Calculated properties

HSE06+D3 predicts that KSb4F13 in I4/m has a calculated smallest valence-to-conduction band separation at the same k-point of 6.19 eV, a mass density of 4.51 g/cm3 and a decomposition energy (negative if stable) of 67 meV/atom. As measured, KSb4F13 (I-4) has a density of 4.32 g/cm³ (measured density).

r²SCAN gives Li2CaC in Fm-3m a magnetization M of 0.00 μB per atom.

r2SCAN with spin-orbit coupling gives KHgF3 in R3c an Eg (r2SCAN+SOC) of 1.51 eV.

HSE06, on the structure from r2SCAN+rVV10, of the electrons alone, at long wavelengths gives WS2 in P31m a refractive index from the HSE06 hybrid functional of 3.990 and a HSE06-calculated refractive-index anisotropy Δn of 2.075. When WS2 (P63/mmc) is measured, the size of the birefringence is 1.31 (roughly, optically negative, for light of 1,550 nm, by spectroscopic ellipsometry, on exfoliated multilayer flakes). When WS2 (layered, uniaxial, P63/mmc) is measured, the refractive index is 2.44 (at 1550 nm, along c, spectroscopic ellipsometry).

r²SCAN predicts that D022-TiGa3 has a lowest intraband plasma frequency over all polarization directions of 4.49 eV, a maximum plasma frequency over all directions of 4.98 eV, an rms Fermi velocity of 6.49 10⁵ m/s, a ρλ product of 14.3 10⁻¹⁶ Ω m², a (ρλ)_min (best transport axis) of 13.9 10⁻¹⁶ Ω m² and a resistivity × electron MFP, worst axis of 15.1 10⁻¹⁶ Ω m².

r2SCAN+rVV10 predicts that Sb3AsO6 in P-1 has a volume of 16.6 A^3/atom.

r²SCAN gives Li8B18O in P-3m1 a mass density of 1.81 g/cm3, a decomposition energy (negative if stable) of 30 meV/atom and an E_coh per atom of 5.14 eV atom⁻¹.

r2SCAN+rVV10 gives Ag2Mo2O7 in P21/c a ΔHf of -1.58 eV atom⁻¹.